Relaxed structures from a DFT study of Mo on Sb's site in Sb2S3 (Pnma)

They can include metastable forms and reference structures, such as a clean host or a free molecule. Learned potentials proposed many of the starting structures, and made any amorphous part.

A periodic cell (MoS72Sb47, charge +2, atomic moments summing to 0.9 μB), relaxed in r2SCAN+rVV10:
120
Lattice="0 11.4668 -11.2231 0 -11.4668 -11.2231 -11.522 0 -11.2231" pbc="T T T"
Sb -9.672 -1.165 -28.045
S -7.71 1.441 -26.992
S -7.68 -2.249 -26.398
Sb -9.612 2.547 -25.714
S -9.597 -5.203 -25.582
S -9.733 6.207 -25.479
S -9.627 0.515 -24.204
S -5.812 0.5 -24.22
Sb -9.625 -3.203 -24.008
Sb -5.82 -3.238 -23.967
S -11.416 -8.048 -23.557
S -7.693 3.44 -23.423
S -11.5 3.468 -23.376
S -11.512 -4.308 -22.771
Mo -11.52 -10.254 -22.722
S -7.718 -4.33 -22.735
S -7.803 7.232 -22.722
Sb -7.677 1.128 -22.527
Sb -3.826 1.232 -22.484
S -10.45 10.647 -21.803
Sb -9.561 -6.9 -21.706
Sb -5.597 4.544 -21.739
Sb -9.472 4.573 -21.681
S -5.851 -1.451 -21.356
S -9.604 -1.44 -21.4
S -2.268 -1.452 -21.343
S -1.647 2.05 -21.054
S -9.72 -9.243 -20.904
S -5.606 2.204 -20.826
S -9.568 2.335 -20.615
Sb -0.187 -2.239 -20.234
Sb -11.513 -2.563 -20.121
Sb -4.029 -2.639 -20.056
Sb -7.75 -2.541 -20.111
S -3.671 5.039 -20.03
S -7.497 5.15 -19.967
S -7.748 -6.305 -19.924
S -11.502 5.259 -19.865
Sb -7.541 8.97 -19.907
S -3.824 -6.283 -19.837
S -7.835 11.073 -18.661
S -11.491 -0.536 -18.598
Sb -11.398 3.137 -18.57
S -7.739 -0.567 -18.526
S -3.974 -0.611 -18.507
S -0.163 -0.432 -18.501
Sb -7.739 -8.314 -18.386
Sb -7.571 3.15 -18.399
Sb -3.76 3.117 -18.343
Sb -0.007 3.169 -18.345
S -5.915 8.141 -18.121
S -1.987 -3.469 -17.79
S -9.667 8.039 -17.83
S -9.647 -3.491 -17.737
S -5.882 -3.509 -17.69
S -9.464 4.27 -17.225
S -5.625 4.272 -17.173
S -5.827 -7.257 -17.146
S -1.917 -7.306 -17.066
S -9.665 -7.174 -17.117
S -1.901 4.305 -17.122
Sb -5.79 10.345 -16.908
Sb -9.656 -1.201 -16.795
Sb -5.826 -1.222 -16.756
Sb -2.018 -1.206 -16.77
Sb -0.112 -4.553 -16.129
Sb -7.845 6.928 -16.102
Sb -7.737 -4.632 -15.96
Sb -3.927 -4.616 -16.015
Sb -3.88 6.851 -15.944
S -11.42 1.435 -15.811
S -3.791 1.434 -15.757
S -7.622 1.455 -15.755
S -3.817 -10.089 -15.708
S -0.013 1.451 -15.746
S -3.998 9.223 -15.249
S -0.032 -2.315 -15.082
S -3.911 -2.362 -15.007
Sb -1.839 -8.77 -14.861
S -7.773 -2.376 -14.943
Sb -9.534 2.653 -14.576
Sb -5.762 -8.924 -14.517
Sb -5.713 2.521 -14.461
Sb -1.909 2.55 -14.475
S -1.935 -5.238 -14.312
S -5.806 6.244 -14.31
S -2.071 6.27 -14.288
S -5.804 -5.279 -14.231
S -5.715 0.497 -12.96
S -9.613 0.674 -12.993
S -1.58 -10.967 -12.866
Sb -9.705 -3.183 -12.871
S -1.9 0.535 -12.944
Sb -1.953 -3.214 -12.788
Sb -5.835 -3.223 -12.734
Sb -2.034 8.286 -12.695
S -3.778 -8.038 -12.347
S -7.61 3.444 -12.195
S -3.83 3.431 -12.138
S -3.837 -4.318 -11.494
S -3.941 7.129 -11.451
S -0.158 7.204 -11.511
Sb -3.87 1.136 -11.234
Sb -7.755 1.19 -11.189
Sb -0.007 1.192 -11.197
Sb -1.767 -6.998 -10.611
Sb -5.725 4.525 -10.434
Sb -1.853 4.58 -10.374
S -1.854 -1.449 -10.186
S -5.71 -1.505 -10.124
S -5.776 2.268 -9.406
S -1.877 2.31 -9.371
Sb -3.755 -2.579 -8.933
S -0.003 -6.339 -8.761
S -3.805 -0.516 -7.426
Sb -3.891 3.109 -7.237
S -1.914 -3.44 -6.637
Sb -1.959 -1.168 -5.69
Sb -0.034 -4.535 -4.877
S -0.09 -2.314 -3.81

A periodic cell (MoS36Sb23, charge +2, atomic moments summing to 0.9 μB), relaxed in r2SCAN+rVV10 with forces of up to 0.15 eV/Å left:
60
Lattice="0 0 -11.2231 0 -11.4668 0 -11.522 0 0" pbc="T T T"
Sb -5.688 -6.921 -10.561
Sb -1.882 -6.746 -10.455
Sb -9.493 -6.868 -10.424
S -9.645 -1.387 -10.205
S -5.796 -1.418 -10.215
S -1.953 -1.411 -10.183
S -9.786 -9.301 -9.753
S -1.662 -9.186 -9.782
S -5.697 -9.219 -9.563
Sb -7.717 -2.502 -8.952
Sb -0.021 -2.524 -8.953
Sb -3.86 -2.524 -8.936
S -7.686 -6.372 -8.735
S -11.489 -6.256 -8.691
S -3.74 -6.345 -8.698
S -7.691 -0.53 -7.376
S -3.863 -0.537 -7.38
S -0.014 -0.538 -7.375
Sb -3.806 -8.388 -7.185
Sb -11.47 -8.328 -7.218
Sb -7.652 -8.41 -7.132
S -9.599 -3.465 -6.621
S -5.769 -3.466 -6.614
S -1.94 -3.47 -6.63
S -9.557 -7.224 -5.959
S -5.721 -7.241 -6.022
S -1.866 -7.284 -5.866
Sb -1.93 -1.21 -5.662
Sb -9.615 -1.208 -5.643
Sb -5.777 -1.208 -5.632
Sb -11.516 -4.552 -4.85
Sb -7.688 -4.55 -4.88
Sb -3.835 -4.557 -4.861
S -11.455 -10.047 -4.608
S -7.652 -10.015 -4.529
S -3.785 -10.046 -4.529
S -7.678 -2.31 -3.863
S -3.868 -2.315 -3.853
S -0.011 -2.295 -3.872
Sb -1.838 -8.88 -3.475
Sb -9.56 -8.83 -3.386
Sb -5.709 -8.89 -3.244
S -5.764 -5.266 -3.119
S -9.604 -5.196 -3.115
S -1.911 -5.197 -3.105
S -5.711 -10.928 -1.757
S -9.756 -10.745 -1.677
S -1.624 -10.811 -1.594
Sb -5.763 -3.269 -1.604
Sb -9.587 -3.185 -1.585
Sb -1.915 -3.181 -1.578
S -0.011 -7.83 -1.203
S -7.619 -7.98 -1.007
S -3.818 -7.964 -1.046
S -11.506 -4.257 -0.298
S -7.709 -4.342 -0.294
S -3.811 -4.318 -0.301
Mo -11.508 -9.824 -0.242
Sb -7.666 -10.283 -0.067
Sb -3.792 -10.211 -0.009

A periodic cell (MoS72Sb47, charge +2, atomic moments summing to 0.8 μB), relaxed in r2SCAN+rVV10:
120
Lattice="0 11.4668 -11.2231 0 -11.4668 -11.2231 -11.522 0 -11.2231" pbc="T T T"
S -11.504 -0.525 -29.808
Sb -11.516 3.169 -29.55
Sb -9.582 -1.186 -28.077
Sb -11.503 -4.567 -27.303
S -11.517 1.461 -26.993
S -7.683 1.469 -27.001
S -11.505 -2.314 -26.303
S -7.644 -2.306 -26.314
Sb -9.603 2.558 -25.716
S -9.571 -5.216 -25.559
S -9.596 6.263 -25.539
S -9.583 0.524 -24.216
S -5.745 0.536 -24.213
Sb -9.571 -3.195 -24.032
Sb -5.739 -3.235 -24.027
S -11.496 3.441 -23.399
S -7.658 3.44 -23.425
S -11.503 -4.255 -22.766
S -7.673 -4.32 -22.751
S -11.507 7.182 -22.732
S -7.681 7.172 -22.745
Sb -7.646 1.135 -22.489
Sb -11.513 1.158 -22.459
Sb -3.788 1.285 -22.483
Sb -5.702 4.556 -21.77
Sb -9.56 -6.896 -21.638
Sb -9.552 4.562 -21.648
S -9.565 -1.443 -21.412
S -5.711 -1.425 -21.415
S -1.892 -1.408 -21.387
S -9.606 10.067 -21.412
S -1.673 2.266 -21.055
S -9.83 -9.319 -20.989
S -5.627 2.255 -20.793
S -9.558 2.3 -20.637
Sb -11.498 -2.54 -20.158
Sb -11.506 8.949 -20.159
Sb -7.685 8.95 -20.157
Sb -7.639 -2.525 -20.142
Sb -3.801 -2.528 -20.145
S -3.732 5.143 -19.969
S -11.51 -6.288 -19.943
S -7.78 -6.345 -19.942
S -3.809 -6.27 -19.872
S -11.502 5.209 -19.868
S -7.571 5.167 -19.945
S -11.5 -0.517 -18.631
S -7.648 -0.512 -18.617
S -3.812 -0.524 -18.598
S -7.682 10.945 -18.599
Sb -11.431 3.109 -18.493
Sb -7.583 3.143 -18.445
Sb -7.739 -8.378 -18.313
Sb -3.746 3.141 -18.339
S -9.577 -3.441 -17.863
S -1.903 -3.46 -17.832
S -5.746 -3.448 -17.836
S -9.58 8.009 -17.821
S -5.743 8.027 -17.848
S -5.84 -7.228 -17.209
S -9.498 4.225 -17.191
S -5.632 4.268 -17.183
S -1.901 -7.303 -17.082
S -9.636 -7.172 -17.119
S -1.866 4.319 -17.12
Sb -9.574 -1.184 -16.881
Sb -5.736 -1.181 -16.859
Sb -1.896 -1.193 -16.855
Sb -5.749 10.28 -16.853
Sb -7.666 -4.554 -16.084
Sb -3.819 -4.564 -16.088
Sb -11.503 -4.539 -16.052
Sb -7.676 6.907 -16.09
Sb -3.827 6.923 -16.063
S -11.43 1.413 -15.817
S -7.627 1.422 -15.757
S -3.79 1.45 -15.772
S -3.805 -10.054 -15.73
S -11.505 -2.268 -15.1
S -7.668 -2.295 -15.095
S -3.839 -2.314 -15.087
S -3.827 9.187 -15.088
Sb -1.842 -8.816 -14.8
Sb -9.535 2.63 -14.629
Sb -5.731 -8.895 -14.49
Sb -5.721 2.542 -14.495
Sb -1.895 2.552 -14.475
S -5.758 -5.236 -14.334
S -1.911 -5.212 -14.331
S -5.727 6.225 -14.326
S -1.893 6.267 -14.311
S -5.743 0.522 -12.979
S -1.905 0.532 -12.963
S -9.73 0.709 -12.894
S -1.594 -10.828 -12.845
Sb -9.595 -3.188 -12.787
Sb -5.763 -3.218 -12.817
Sb -1.914 -3.182 -12.818
Sb -1.903 8.276 -12.775
S -0.025 -7.862 -12.5
S -3.812 -7.965 -12.323
S -3.837 3.442 -12.166
S -7.622 3.474 -12.213
Mo -0.026 -9.841 -11.517
S -3.827 -4.292 -11.54
S -3.81 7.165 -11.512
Sb -7.72 1.182 -11.278
Sb -3.856 1.154 -11.203
Sb -1.904 -6.759 -10.479
Sb -5.746 4.526 -10.499
Sb -1.891 4.573 -10.398
S -5.766 -1.435 -10.183
S -1.911 -1.444 -10.188
S -5.772 2.279 -9.453
S -1.904 2.293 -9.42
Sb -3.832 -2.531 -8.909
S -3.838 -0.51 -7.396
Sb -3.885 3.12 -7.274
S -1.908 -3.433 -6.639
Sb -1.899 -1.175 -5.671

A periodic cell (MoS36Sb23, charge +3), relaxed in HSE06 with forces of up to 0.10 eV/Å left:
60
Lattice="0 0 -11.2231 0 -11.4668 0 -11.522 0 0" pbc="T T T"
Sb -7.751 -10.28 -11.189
Sb -5.455 -6.982 -10.612
S -10.453 -0.681 -10.58
Sb -9.291 -6.842 -10.449
Sb -1.593 -7.04 -10.293
S -2.224 -1.459 -10.164
S -5.811 -1.529 -10.064
S -1.508 -9.491 -9.732
S -9.612 -9.165 -9.656
S -5.545 -9.249 -9.559
Sb -0.168 -2.159 -9.027
Sb -3.954 -2.668 -8.875
S -3.501 -6.481 -8.732
S -7.528 -6.363 -8.741
S -11.401 -6.339 -8.606
Sb -7.637 -2.476 -8.62
S -3.934 -0.637 -7.329
S -7.91 -0.43 -7.33
Sb -7.559 -8.352 -7.211
S -0.147 -0.437 -7.245
Sb -3.709 -8.455 -7.131
Sb -11.328 -8.376 -7.127
S -6.088 -3.358 -6.834
S -1.949 -3.459 -6.618
S -9.725 -3.471 -6.513
S -5.591 -7.291 -6.041
S -9.435 -7.252 -5.947
S -1.787 -7.371 -5.775
Sb -5.896 -1.188 -5.632
Sb -2.098 -1.23 -5.617
Sb -9.765 -1.218 -5.519
Sb -0.191 -4.486 -4.998
Sb -7.934 -4.572 -4.776
Sb -3.988 -4.663 -4.637
S -3.701 -10.052 -4.492
S -11.342 -10.024 -4.54
S -7.551 -10.025 -4.501
S -4.088 -2.317 -3.979
S -0.113 -2.35 -3.82
S -7.765 -2.328 -3.833
Sb -1.74 -8.852 -3.49
Sb -9.431 -8.866 -3.319
Sb -5.628 -8.956 -3.233
S -9.695 -5.24 -3.098
S -2.099 -5.19 -3.1
S -5.845 -5.261 -3.002
S -5.688 -10.932 -1.7
S -9.568 -10.778 -1.722
Sb -9.713 -3.234 -1.658
S -1.522 -10.864 -1.568
Sb -5.856 -3.275 -1.467
Sb -2.044 -3.21 -1.496
S -11.308 -8.098 -1.11
S -3.717 -8.021 -1.034
S -7.535 -7.997 -0.918
S -7.807 -4.258 -0.268
S -0.135 -4.253 -0.325
Mo -11.493 -10.117 -0.192
S -3.896 -4.351 -0.212
Sb -3.877 -10.246 -0.029

A periodic cell (MoS36Sb23, charge +2, net moment 1 μB), relaxed in HSE06 with forces of up to 0.11 eV/Å left:
60
Lattice="0 0 -11.2231 0 -11.4668 0 -11.522 0 0" pbc="T T T"
Sb -3.838 -10.246 -11.214
S -10.402 -0.764 -10.569
Sb -5.469 -6.968 -10.505
Sb -1.605 -7.013 -10.523
Sb -9.347 -6.903 -10.492
S -2.184 -1.457 -10.15
S -5.791 -1.525 -10.035
S -1.549 -9.401 -9.757
S -9.628 -9.214 -9.67
S -5.583 -9.274 -9.561
Sb -0.126 -2.186 -9.014
Sb -3.921 -2.664 -8.866
S -7.524 -6.403 -8.754
S -3.597 -6.48 -8.734
S -11.415 -6.331 -8.717
Sb -7.615 -2.49 -8.601
S -3.9 -0.642 -7.316
S -7.898 -0.442 -7.316
Sb -7.583 -8.351 -7.167
Sb -3.747 -8.408 -7.165
Sb -11.367 -8.328 -7.226
S -0.129 -0.448 -7.239
S -6.057 -3.355 -6.819
S -1.939 -3.469 -6.573
S -9.714 -3.463 -6.493
S -5.633 -7.305 -5.973
S -9.475 -7.218 -5.982
S -1.816 -7.341 -5.834
Sb -5.884 -1.189 -5.6
Sb -2.08 -1.217 -5.606
Sb -9.76 -1.2 -5.516
Sb -0.167 -4.484 -4.992
Sb -7.903 -4.58 -4.751
Sb -3.969 -4.666 -4.628
S -3.711 -10.083 -4.468
S -11.372 -10.008 -4.539
S -7.594 -10.017 -4.495
S -4.071 -2.32 -3.968
S -0.089 -2.354 -3.803
S -7.735 -2.318 -3.836
Sb -1.767 -8.859 -3.48
Sb -9.476 -8.832 -3.292
Sb -5.652 -8.982 -3.227
S -9.652 -5.229 -3.075
S -2.089 -5.188 -3.082
S -5.834 -5.243 -2.988
S -5.697 -10.958 -1.701
S -9.6 -10.777 -1.733
S -1.536 -10.873 -1.593
Sb -9.685 -3.209 -1.645
Sb -5.845 -3.25 -1.455
Sb -2.026 -3.203 -1.486
S -11.344 -8.017 -1.052
S -7.555 -8.037 -0.963
S -3.726 -8.049 -1.034
S -0.099 -4.253 -0.34
S -7.783 -4.239 -0.253
Mo -11.467 -10.198 -0.204
S -3.889 -4.335 -0.207
Sb -7.71 -10.295 -0.005

A periodic cell (MoS36Sb23, charge +1, net moment 2 μB), relaxed in HSE06 with forces of up to 0.11 eV/Å left:
60
Lattice="0 0 -11.2231 0 -11.4668 0 -11.522 0 0" pbc="T T T"
Sb -3.595 -10.309 -11.192
Sb -1.625 -7.002 -10.579
Sb -9.413 -6.92 -10.58
Sb -5.524 -6.98 -10.462
S -10.315 -0.935 -10.527
S -2.164 -1.481 -10.151
S -5.824 -1.521 -10.047
S -1.541 -9.353 -9.712
S -9.626 -9.244 -9.715
S -5.629 -9.262 -9.532
Sb -0.115 -2.299 -9.027
Sb -3.94 -2.639 -8.86
S -7.557 -6.369 -8.774
S -11.379 -6.33 -8.786
S -3.666 -6.441 -8.748
Sb -7.654 -2.479 -8.624
S -3.924 -0.617 -7.333
S -0.146 -0.502 -7.277
S -7.903 -0.432 -7.323
Sb -3.708 -8.351 -7.164
Sb -11.4 -8.269 -7.181
Sb -7.574 -8.3 -7.195
S -6.08 -3.335 -6.832
S -1.989 -3.477 -6.559
S -9.73 -3.458 -6.497
S -5.633 -7.304 -5.952
S -9.48 -7.181 -5.958
S -1.804 -7.23 -5.937
Sb -5.938 -1.166 -5.609
Sb -2.117 -1.216 -5.612
Sb -9.829 -1.184 -5.535
Sb -0.174 -4.495 -4.962
Sb -7.923 -4.558 -4.761
Sb -3.969 -4.652 -4.65
S -11.389 -10 -4.529
S -7.592 -10.036 -4.499
S -3.698 -10.118 -4.434
S -4.08 -2.317 -3.967
S -7.75 -2.298 -3.841
S -0.12 -2.33 -3.823
Sb -9.487 -8.88 -3.288
Sb -5.638 -9.015 -3.241
Sb -1.772 -8.996 -3.201
S -9.679 -5.187 -3.08
S -2.092 -5.179 -3.086
S -5.85 -5.239 -3.002
S -5.642 -10.991 -1.705
S -9.598 -10.823 -1.702
S -1.561 -10.905 -1.564
Sb -9.706 -3.151 -1.621
Sb -5.868 -3.242 -1.494
Sb -2.051 -3.18 -1.495
S -11.361 -7.96 -1.067
S -7.54 -8.057 -1.015
S -3.703 -8.097 -1.005
S -0.112 -4.255 -0.363
S -7.814 -4.219 -0.272
S -3.907 -4.32 -0.236
Mo -11.232 -10.172 -0.07
Sb -7.487 -10.29 -0.027

A periodic cell (MoS36Sb23, net moment 3 μB), relaxed in HSE06:
60
Lattice="0 0 -11.2231 0 -11.4668 0 -11.522 0 0" pbc="T T T"
Sb -3.544 -10.336 -11.211
Sb -1.648 -7.014 -10.589
Sb -9.431 -6.946 -10.573
Sb -5.533 -7 -10.451
S -10.26 -1.017 -10.438
S -2.17 -1.492 -10.148
S -5.842 -1.535 -10.039
S -1.548 -9.336 -9.688
S -9.54 -9.227 -9.652
S -5.607 -9.219 -9.453
Sb -0.142 -2.366 -9.014
S -3.608 -6.407 -8.769
S -11.371 -6.316 -8.804
S -7.554 -6.314 -8.782
Sb -3.959 -2.642 -8.847
Sb -7.684 -2.474 -8.64
S -3.957 -0.617 -7.339
S -0.182 -0.53 -7.289
S -7.914 -0.425 -7.321
Sb -7.534 -8.265 -7.244
Sb -3.677 -8.321 -7.193
Sb -11.363 -8.237 -7.198
S -6.108 -3.327 -6.814
S -9.749 -3.454 -6.499
S -2.035 -3.483 -6.533
S -5.594 -7.275 -5.983
S -9.456 -7.163 -5.963
S -1.768 -7.206 -5.938
Sb -2.142 -1.211 -5.608
Sb -5.975 -1.141 -5.615
Sb -9.871 -1.183 -5.541
Sb -0.162 -4.523 -4.894
Sb -7.934 -4.551 -4.757
Sb -3.948 -4.626 -4.699
S -3.674 -10.099 -4.483
S -11.377 -10.012 -4.526
S -7.566 -10.018 -4.545
S -4.102 -2.307 -3.952
S -7.785 -2.288 -3.833
S -0.146 -2.316 -3.825
Sb -9.467 -8.934 -3.265
Sb -5.622 -9.044 -3.245
Sb -1.757 -9.029 -3.199
S -9.722 -5.154 -3.067
S -2.102 -5.167 -3.082
S -5.875 -5.217 -3.023
S -5.618 -11.008 -1.746
S -9.503 -10.873 -1.708
S -1.577 -10.95 -1.587
Sb -9.739 -3.099 -1.582
Sb -5.895 -3.228 -1.528
Sb -2.078 -3.161 -1.496
S -11.346 -8.007 -1.064
S -7.497 -8.077 -1.011
S -3.685 -8.11 -1.003
S -0.141 -4.246 -0.365
S -3.932 -4.306 -0.262
S -7.845 -4.194 -0.288
Sb -7.528 -10.328 -0.05
Mo -11.229 -10.2 -0.024

A periodic cell (MoS36Sb23, charge -1, net moment 2 μB), relaxed in HSE06:
60
Lattice="0 0 -11.2231 0 -11.4668 0 -11.522 0 0" pbc="T T T"
Sb -3.558 -10.307 -11.216
Sb -1.63 -6.966 -10.623
Sb -9.42 -6.924 -10.567
S -10.47 -0.944 -10.605
Sb -5.524 -6.97 -10.438
S -5.872 -1.471 -10.09
S -2.25 -1.48 -10.086
S -1.577 -9.297 -9.707
S -9.569 -9.215 -9.667
S -5.62 -9.195 -9.448
Sb -0.166 -2.328 -9.053
Sb -7.792 -2.506 -8.914
S -3.628 -6.38 -8.751
S -11.379 -6.315 -8.805
S -7.569 -6.317 -8.766
Sb -4.052 -2.631 -8.848
Sb -7.546 -8.289 -7.26
S -7.784 -0.594 -7.289
S -3.998 -0.642 -7.279
S -0.133 -0.521 -7.285
Sb -11.383 -8.25 -7.207
Sb -3.695 -8.308 -7.202
S -9.702 -3.487 -6.511
S -5.888 -3.493 -6.465
S -2.029 -3.483 -6.536
S -5.618 -7.272 -5.982
S -9.472 -7.185 -5.981
S -1.777 -7.199 -5.951
Sb -9.77 -1.216 -5.609
Sb -2.097 -1.24 -5.583
Sb -5.923 -1.229 -5.54
Sb -7.891 -4.554 -4.803
Sb -4.024 -4.571 -4.799
Sb -0.173 -4.562 -4.806
S -3.682 -10.079 -4.476
S -11.392 -9.987 -4.514
S -7.583 -10.005 -4.541
S -7.805 -2.335 -3.778
S -3.942 -2.336 -3.802
S -0.12 -2.325 -3.81
Sb -5.63 -9.017 -3.252
Sb -9.467 -8.896 -3.287
Sb -1.773 -8.976 -3.211
S -9.736 -5.19 -3.05
S -5.863 -5.227 -3.042
S -2.023 -5.205 -3.046
S -5.642 -10.983 -1.758
S -9.527 -10.826 -1.717
S -1.609 -10.907 -1.604
Sb -9.738 -3.157 -1.599
Sb -5.856 -3.237 -1.558
Sb -2.025 -3.224 -1.542
S -11.369 -7.941 -1.074
S -3.71 -8.077 -1.005
S -7.502 -8.047 -1.011
S -3.929 -4.306 -0.264
S -0.087 -4.255 -0.269
S -7.803 -4.211 -0.286
Sb -7.552 -10.308 -0.07
Mo -11.276 -10.153 -0.042

A periodic cell (MoS36Sb23, charge -2, net moment 3 μB), relaxed in HSE06 with forces of up to 0.11 eV/Å left:
60
Lattice="0 0 -11.2231 0 -11.4668 0 -11.522 0 0" pbc="T T T"
S -10.448 -0.838 -10.789
Sb -1.78 -6.965 -10.668
Sb -9.545 -6.897 -10.617
Sb -5.635 -7.007 -10.518
S -2.328 -1.444 -10.235
S -6.07 -1.527 -10.046
S -1.647 -9.298 -9.769
S -9.66 -9.202 -9.743
S -5.717 -9.209 -9.482
Sb -4.072 -2.59 -9.017
Sb -11.025 -2.381 -9.039
S -3.695 -6.405 -8.809
S -11.457 -6.314 -8.848
S -7.664 -6.339 -8.817
Sb -7.949 -2.789 -8.657
Sb -7.603 -8.29 -7.291
S -7.793 -0.706 -7.281
S -3.917 -0.654 -7.303
S -11.411 -0.592 -7.261
Sb -3.753 -8.312 -7.237
Sb -11.437 -8.233 -7.234
S -1.947 -3.553 -6.471
S -5.789 -3.544 -6.391
S -9.596 -3.508 -6.335
S -5.671 -7.25 -6.042
S -9.527 -7.155 -6.027
S -1.838 -7.18 -5.991
Sb -5.76 -1.271 -5.551
Sb -1.969 -1.286 -5.638
Sb -9.628 -1.192 -5.513
Sb -7.74 -4.586 -4.684
Sb -3.873 -4.563 -4.688
Sb -0.153 -4.581 -4.662
S -7.656 -9.972 -4.595
S -11.459 -9.932 -4.559
S -3.745 -10.054 -4.527
S -3.863 -2.281 -3.781
S -7.664 -2.369 -3.668
S -0.072 -2.318 -3.747
Sb -9.533 -8.819 -3.36
Sb -5.699 -9.034 -3.265
Sb -1.856 -8.932 -3.259
S -9.659 -5.208 -2.977
S -5.75 -5.209 -2.926
S -1.983 -5.143 -2.921
S -5.719 -11.009 -1.799
S -9.604 -10.757 -1.817
S -1.692 -10.889 -1.674
Sb -9.683 -3.134 -1.601
Sb -5.832 -3.186 -1.464
Sb -1.98 -3.065 -1.308
S -11.459 -7.893 -1.147
S -3.784 -8.083 -1.039
S -7.569 -8.048 -1.048
S -3.873 -4.314 -0.2
S -11.514 -4.216 -0.217
S -7.779 -4.204 -0.241
Sb -7.681 -10.325 -0.106
Mo -11.369 -10.111 -0.139
Sb -3.615 -10.382 -0.024

A periodic cell (MoS36Sb23, charge -3, net moment 2 μB), relaxed in HSE06:
60
Lattice="0 0 -11.2231 0 -11.4668 0 -11.522 0 0" pbc="T T T"
S -10.677 -0.919 -10.903
Sb -9.473 -6.871 -10.674
Sb -1.678 -6.93 -10.603
Sb -5.634 -7.021 -10.383
S -2.321 -1.487 -10.193
S -6.012 -1.506 -10.05
S -1.593 -9.246 -9.747
S -5.739 -9.198 -9.359
S -9.808 -8.989 -9.432
Sb -4.082 -2.637 -8.99
Sb -10.896 -2.343 -8.942
S -7.596 -6.279 -8.751
S -3.764 -6.336 -8.787
S -0.026 -6.131 -8.801
Sb -7.886 -2.696 -8.653
Sb -7.541 -8.293 -7.339
Sb -11.486 -8.121 -7.307
S -3.882 -0.677 -7.296
S -7.731 -0.643 -7.264
S -11.315 -0.535 -7.3
Sb -3.759 -8.245 -7.197
S -1.89 -3.53 -6.489
S -9.535 -3.469 -6.363
S -5.785 -3.505 -6.391
S -5.685 -7.265 -5.968
S -9.534 -7.165 -6.034
S -1.954 -7.058 -5.929
Sb -1.963 -1.297 -5.581
Sb -5.699 -1.251 -5.518
Sb -9.576 -1.163 -5.508
S -0.028 -9.897 -4.669
Sb -7.646 -4.564 -4.737
Sb -3.761 -4.601 -4.671
Sb -0.135 -4.598 -4.686
S -7.655 -10.046 -4.551
S -3.713 -10.011 -4.519
S -3.794 -2.252 -3.835
S -0.026 -2.323 -3.774
S -7.637 -2.358 -3.678
Sb -9.561 -8.827 -3.505
Sb -1.858 -8.907 -3.267
Sb -5.673 -9.099 -3.166
S -9.623 -5.234 -3.01
S -5.687 -5.179 -2.951
S -1.944 -5.101 -2.959
S -9.895 -10.884 -2.102
S -5.586 -11.081 -1.779
Sb -9.679 -3.182 -1.659
S -1.651 -10.81 -1.606
Sb -5.805 -3.17 -1.454
S -3.822 -8.072 -1.057
S -11.378 -7.811 -1.057
Sb -1.938 -2.916 -1.117
S -7.812 -8.177 -0.975
S -7.741 -4.207 -0.264
S -3.85 -4.3 -0.206
S 0 -4.237 -0.24
Sb -8.48 -10.471 -0.147
Sb -3.735 -10.345 -0.11
Mo -11.258 -10.033 -0.092

A periodic cell (MoS36Sb23, charge -1, net moment 2 μB), relaxed in HSE06:
60
Lattice="0 0 -11.2231 0 -11.4668 0 -11.522 0 0" pbc="T T T"
Sb -1.651 -6.968 -10.62
Sb -9.449 -6.92 -10.582
S -10.411 -0.907 -10.538
Sb -5.549 -6.974 -10.446
S -5.861 -1.488 -10.077
S -2.229 -1.464 -10.096
S -1.592 -9.295 -9.714
S -9.58 -9.211 -9.678
S -5.633 -9.205 -9.465
Sb -0.156 -2.322 -9.055
Sb -7.763 -2.559 -8.899
S -3.642 -6.389 -8.76
S -11.391 -6.313 -8.808
S -7.578 -6.323 -8.773
Sb -4.024 -2.631 -8.85
Sb -7.556 -8.285 -7.257
S -7.775 -0.618 -7.3
S -3.975 -0.644 -7.281
S -0.13 -0.522 -7.272
Sb -11.39 -8.25 -7.214
Sb -3.702 -8.312 -7.204
S -9.7 -3.49 -6.506
S -5.867 -3.497 -6.469
S -2.018 -3.488 -6.517
S -5.623 -7.27 -5.988
S -9.48 -7.18 -5.986
S -1.785 -7.204 -5.956
Sb -9.744 -1.219 -5.608
Sb -2.076 -1.235 -5.581
Sb -5.906 -1.234 -5.542
Sb -7.881 -4.556 -4.78
Sb -4.008 -4.571 -4.791
Sb -0.161 -4.559 -4.797
S -3.69 -10.07 -4.49
S -11.4 -9.987 -4.53
S -7.6 -10.009 -4.549
S -7.791 -2.328 -3.78
S -3.942 -2.339 -3.79
S -0.106 -2.325 -3.8
Sb -5.646 -9.024 -3.255
Sb -9.483 -8.896 -3.296
Sb -1.781 -8.979 -3.226
S -9.719 -5.177 -3.032
S -5.862 -5.223 -3.032
S -2.017 -5.204 -3.035
S -5.651 -10.987 -1.758
S -9.546 -10.825 -1.728
S -1.623 -10.907 -1.619
Sb -2.019 -3.214 -1.55
Sb -9.728 -3.139 -1.581
Sb -5.847 -3.233 -1.548
S -11.38 -7.928 -1.079
S -7.521 -8.056 -1.015
S -3.721 -8.079 -1.016
S -3.918 -4.297 -0.261
S -7.797 -4.216 -0.281
S -0.078 -4.231 -0.264
Sb -7.584 -10.311 -0.064
Mo -11.299 -10.15 -0.062
Sb -3.584 -10.311 -0.01
